{"compound": "H2O", "space_group": "I4_1md", "observed": "H2O (hexagonal, P63/mmc): cohesive energy 3.3365 eV per atom (0 K); H2O (ice, P63/mmc): density 0.9 g/cm³ (approximate)", "method": "r2SCAN+rVV10", "mass density [g/cm³]": 1.01, "formation energy ΔE_cp relative to the most competing phases [meV per atom]": -343, "atomisation energy per atom [eV per atom]": 3.57}
{"compound": "lithium copper chloride (Li3CuCl4)", "space_group": "I4/mmm", "method": "r2SCAN+rVV10", "average electron effective mass [m_0]": 0.55}
{"compound": "silver tantalum niobium oxide (Ag2TaNbO6)", "space_group": "P2_1", "method": "DFT (r2SCAN)", "magnetization M [μB per atom]": 0.00}
{"compound": "sodium tin iodide (Na2SnI4)", "space_group": "Cmcm", "method": "r2SCAN+rVV10", "magnetization M [μB per atom]": 0.00}
{"compound": "lithium palladium platinum hydride (Li2PdPtH2)", "space_group": "P4/mmm", "method": "DFT (r2SCAN)", "V/N [Å3/atom]": 9.8}
{"compound": "La4MgO6Te", "space_group": "P4/mmm", "method": "DD-r2SCANH with spin-orbit coupling", "DD-r²SCANH E_g(min. direct) − E_g(fundamental) [eV]": 0.27}
{"compound": "calcium copper indium phosphide (Ca4Cu3In2P5)", "space_group": "P-6m2", "method": "hybrid DFT (HSE06)", "theoretical VBM–CBM gap [eV]": 0.09}
{"compound": "CsWO2F3", "space_group": "Ima2", "method": "r2SCAN, of the electrons alone, at long wavelengths", "optical refractive index": 1.568, "birefringence δ": 0.109}
{"compound": "ScGaBr6", "space_group": "P312", "method": "hybrid DFT (HSE06)", "theoretical E_g^dir [eV]": 3.35}
{"compound": "sodium zinc bromide (Na2ZnBr4)", "space_group": "I-42m", "method": "r2SCAN+rVV10", "magnetization M [μB per atom]": 0.00}
{"compound": "KNa2Li2Bi4", "space_group": "P4/mmm", "method": "r2SCAN+rVV10, from the optical spectrum", "plasma frequency of the conduction electrons [eV]": 6.69}
{"compound": "erbium niobium carbide (ErNb4C5)", "space_group": "R-3m", "method": "DFT (r2SCAN)", "modulus of rigidity [GPa]": 193, "Young's modulus E [GPa]": 469}
{"compound": "CoO2H", "space_group": "Pnnm", "method": "r2SCAN+U", "magnetization M [μB per atom]": 0.00}
{"compound": "barium silver gallium arsenide (BaAg2GaAs)", "space_group": "I4mm", "method": "r2SCAN+rVV10", "magnetization M [μB per atom]": 0.00}
{"compound": "Nb2SnSb3", "space_group": "Cm", "method": "r2SCAN+rVV10", "V/N [Å3/atom]": 22.7}
{"compound": "SbF3", "space_group": "Aea2", "observed": "SbF3 (Ama2): optical gap 4.3 eV (UV-vis-NIR absorption edge)", "method": "PBE0", "theoretical VBM–CBM gap [eV]": 6.96}
{"compound": "indium antimonide (InSb)", "observed": "volume 33.98 Å³/atom (diffraction)", "method": "r2SCAN+rVV10", "V/N [Å3/atom]": 34.7}
{"compound": "CsPCl6", "space_group": "C2/c", "method": "r2SCAN+rVV10", "mass density [g/cm³]": 2.96, "formation energy ΔE_cp relative to the most competing phases [meV per atom]": -20, "atomisation energy per atom [eV per atom]": 2.75}
{"compound": "SbTeCl9", "space_group": "P6_3", "method": "an independent-particle absorption spectrum (r2SCAN+D4, shifted to HSE06's gap)", "ion-clamped dielectric constant within the independent-particle approximation (IPA)": 3.75, "independent-particle birefringence Δn in the long-wavelength limit": 0.061, "independent-particle refractive index in the long-wavelength limit": 1.94, "reciprocal dispersive power": 14.3, "theoretical blueshift of the optical absorption onset from the electronic band gap [eV]": 0.05}
{"compound": "SrMg5P4", "space_group": "P-3m1", "method": "r2SCAN+rVV10", "mass density [g/cm³]": 2.62, "formation energy ΔE_cp relative to the most competing phases [meV per atom]": 20, "atomisation energy per atom [eV per atom]": 3.48}
{"compound": "Th2GeWN6", "space_group": "R3", "method": "TASK", "theoretical difference between the minimum direct gap and the fundamental gap with the TASK functional [eV]": 0.13}
{"compound": "Cs2Nb3TcO12", "space_group": "R3m", "method": "DFT (r2SCAN)", "formation enthalpy [eV per atom]": -2.48}
{"compound": "Tl2WO3(TeO3)", "space_group": "R3m", "method": "r2SCAN+rVV10", "formation enthalpy [eV per atom]": -1.52}
{"compound": "CsSbO(OH)2", "space_group": "P2_1/m", "method": "hybrid DFT (HSE06)", "magnetization M [μB per atom]": 0.00}
{"compound": "NaLaGe4", "space_group": "P-3m1", "method": "DFT (PBEsol)", "resistivity ρ at 300 K [μΩ-cm]": 53.9}
{"compound": "perovskite PrScO3", "observed": "band gap 4.74 eV", "method": "DFT (r2SCAN)", "remark": "4f levels left out", "theoretical VBM–CBM gap [eV]": 4.88}
{"compound": "LiZnN", "space_group": "F-43m", "system": "start: r²SCAN", "observed": "band gap 1.98 eV (photoacoustic spectroscopy)", "method": "GW (G0W0@r2SCAN)", "theoretical VBM–CBM gap [eV]": 1.92}
{"compound": "CuBe2GaS4", "space_group": "I-4", "system": "temperature: 300, bands: hse06, carriers: holes, doping: 19", "method": "strained cells' levels (r2SCAN, without spin-orbit coupling)", "deformation potential E_def of the valence band [eV]": 1.1}
{"compound": "Li2TiZn3", "space_group": "P4/mmm", "method": "linear response in PBEsol", "electron-phonon coupling strength": 0.43}
{"compound": "rubidium tin fluoride (RbSnF3)", "space_group": "Pmmn", "method": "DFT (r2SCAN)", "magnetization M [μB per atom]": 0.00}
{"compound": "MgF6", "space_group": "I4/mmm", "method": "HSE06, on the structure from r2SCAN, of the electrons alone, at long wavelengths", "HSE06 birefringence": 0.122, "n_HSE06": 1.315}
{"compound": "InTaOF4", "space_group": "P-1", "method": "hybrid DFT (HSE06)", "theoretical E_g^dir [eV]": 3.21, "theoretical energy gap including spin-orbit interaction [eV]": 2.88}